DFT results

[DFT-PBEsol] Pd₂LaMgLi [F222]: V/N = 20 Å³/atom
[DFT-r2SCAN] MgCaSe₂ [R3m]: V/N = 23 Å³/atom
[r2SCAN+D3(BJ)-ATM+SOC] AlLuCl₆ [C2]: V/N = 26 Å³/atom
[DFT-r2SCAN] PdNi₂Ir₃Sc₆ [Cmmm]: V/N = 16 Å³/atom
[DFT-PBEsol] AlZn₂SrGe [I4mm]: V/N = 20 Å³/atom
[PET-OMat-S (machine-learned potential)] AuPbBi [P3m1]: V/N = 31 Å³/atom
[CHGNet 0.3.0 (machine-learned potential)] GaIn₆As₃Sb₄ [Cm]: V/N = 32 Å³/atom
[DFT-PBEsol] ScLi₂CsBr₆ [R3̄]: V/N = 33 Å³/atom
[DFT-PBEsol] ordered In₀.₂Ga₀.₈Sb [Imm2]: V/N = 30 Å³/atom
[rVV10] As₄Te₃ [R3̄m], at 1.5 GPa: V/N = 27 Å³/atom
[DFT-r2SCAN] NaLiNb2O6 [R3]: V/N = 12 Å³/atom
[DFT (LDA)] Ni₂PdPtSi₂ [P4mm], -0.8% uniaxial strain along [001]: V/N = 12 Å³/atom
[DFT-HSE06] Pt₄Ir [I4/m]: V/N = 15 Å³/atom
[N12] PdKCsH₂ [R3m]: V/N = 29 Å³/atom
[DFT-PBEsol] CuCa₂O₃ [Immm]: V/N = 12 Å³/atom; vs observed: volume = 12.56 Å³/atom (diffraction)
[PET-MAD-S 1.6 (machine-learned potential)] Bi₂O₂S [Pnnm], +1% uniaxial strain along [001]: V/N = 18 Å³/atom